zinc blende InAs (space group F-43m), -2% equibiaxial strain in (001) by PBE+D3 (remark: without LO-TO splitting) → ω_max(Γ) 212 cm-1; vs observed: unstrained InAs (zinc blende, F-43m): highest zone-centre phonon 218.7 cm⁻¹ (300 K, micro-Raman backscattering)
realgar (AsS) (space group P21/c) by PET-OMAD-S+D3(BJ) (machine-learned potential) → average volume per atom 21 A^3/atom; vs observed: volume 24.92 Å³/atom (296 K, diffraction)
Ca2ZrTiO6 (space group P4/mmm), using the Sr2ZrTiO6 cell parameters by SevenNet-l3i5 (machine-learned potential) → Voigt–Reuss–Hill shear modulus 81.58 GPa, Young's modulus (Voigt–Reuss–Hill average) 206.7 GPa, C11 253.5 GPa, C12 116.0 GPa, C13 76.19 GPa, C33 286.6 GPa
Hf2Zr2Se5Te3 (space group Pm) by PBE+D3(BJ) → formation energy from the elements -1.2 eV per atom
SnSiO4 (space group P-6m2) by SevenNet-l3i5+D3(BJ) (machine-learned potential) → softest optical mode frequency at q = 0 (negative if unstable) -123.9 cm-1
KNaVF6 (space group F-43m) by PBEsol → formation energy from the elements -2.9 eV per atom
Heusler MnCu2In by MACE-MPA-0 (machine-learned potential) → bulk modulus K 110 GPa
IrSi2 (space group Fm-3m), -2.4% uniaxial strain along [001] by optB88-vdW → average volume per atom 16 A^3/atom
K2NaScF6 (space group P4/mmm), +0.8% equibiaxial strain in (110) by PET-OMat-S (machine-learned potential) → strain energy per atom 0.598 meV/atom, mean in-plane normal stress in the tension-positive convention 0.725 GPa
TiAl12 (space group Im-3) by revTPSS → average volume per atom 17 A^3/atom
W2CrO9 (space group Cmmm) by PET-OMat-S (machine-learned potential) → Voigt–Reuss–Hill shear modulus 86.00 GPa, Young's modulus (Voigt–Reuss–Hill average) 208.8 GPa, VRH Poisson's ratio 0.214, isotropic aggregate VP 6.762 km/s, speed of sound (shear waves, polycrystal) 4.080 km/s, θD^el 543.4 K
SnGe7Si2 (space group R3m) by PET-MAD-S 1.6 (machine-learned potential) → average volume per atom 23 A^3/atom
Ca2H3PO6 (space group P-62m) by r2SCAN (remark: without LO-TO splitting) → ω_max(Γ) 3870 cm-1
Cu2GaAlSe4 (space group I-4) by MACE-MPA-0 (machine-learned potential) → average volume per atom 22 A^3/atom
Nd2O2Te (space group P-3m1) by r2SCAN+D3(BJ) → average volume per atom 21 A^3/atom; vs observed: Nd2O2Te (I4/mmm): volume 20.75 Å³/atom (diffraction)
Ga2AlSbN2As2 (space group P3m1) by MACE-MPA-0 (machine-learned potential) → average volume per atom 18 A^3/atom
YSi2TaO8 (space group I-4m2) by PBEsol → θD^el 620.8 K
BiSb3Se4Te2 (space group Pm) by PBE+D3 → average volume per atom 30 A^3/atom
AgCu2N (space group P4/mmm) by PBEsol → C44 12.22 GPa, VRH Poisson's ratio 0.362
Li2CdFeF7 (space group Ima2) by PBE+U → average volume per atom 14 A^3/atom
SnGe13 (space group Cm), -3% equibiaxial strain in (010) by PBE → average volume per atom 24 A^3/atom
Zn2STe (space group P3m1), -2.25% equibiaxial strain in (11-20) by LDA → average volume per atom 22 A^3/atom
CaBeS4 (space group P21/c) by PET-MAD-S 1.6 (machine-learned potential) → softest optical mode frequency at q = 0 (negative if unstable) -251.9 cm-1
wurtzite MgTe (space group P63mc), uniaxial strain ∥ [0001]: +1.6% by PBE → a 4.587 Å, lattice constant c 7.621 Å, density 3.633 g cm⁻³, average nearest-neighbor distance ⟨dNN⟩ 2.820 Å, d_min(Te–first shell) 2.820 Å, maximum first-shell bond length around tellurium 2.840 Å; vs observed: unstrained MgTe (P63mc): a = 4.54, c = 7.395 Å; unstrained MgTe (wurtzite, P63mc): density 3.85 g/cm³
SrAgSF (space group P4/nmm), uniaxial strain ∥ [001]: -2.4% by PBEsol → average volume per atom 18 A^3/atom
Cu2CdMnCl6 (space group R3) by PBE (remark: doubtful: it includes the strain energy of another functional's geometry) → formation energy from the elements -0.8 eV per atom
Fe (space group Im-3m) by LDA → average volume per atom 10 A^3/atom; vs observed: volume 11.70 Å³/atom (8 K, diffraction)
Ga2B3P5 (space group Imm2), +1.2% uniaxial strain along [001] by PBEsol → average volume per atom 15 A^3/atom
GdScSi4 (space group I-4m2) by MACE-MPA-0 (machine-learned potential) → Voigt–Reuss–Hill shear modulus 22.03 GPa, Young's modulus (Voigt–Reuss–Hill average) 60.87 GPa, C11 106.5 GPa, C12 65.94 GPa, C13 73.87 GPa, C33 139.1 GPa
YIr2Si2 (space group I4/mmm) by PBEsol → mean density of states in a window of roughly ±0.2 eV centred on EF 0.342 states/eV per atom, Drude plasma energy ħω_p averaged over directions 4.432 eV, bare in-plane plasma frequency ωp,ab 3.815 eV, free-carrier plasma energy in the c direction 5.460 eV, direction-averaged ρλ 16.07 10⁻¹⁶ Ω m², resistivity–mean free path product in the basal plane 20.48 10⁻¹⁶ Ω m²
Ni3Cu3Sn2 (space group R-3m), at 5 GPa by PBE → average volume per atom 13 A^3/atom
HfSiC2 (space group P3m1) by optB88-vdW → hole effective mass mh* harmonically averaged over directions 0.823 m0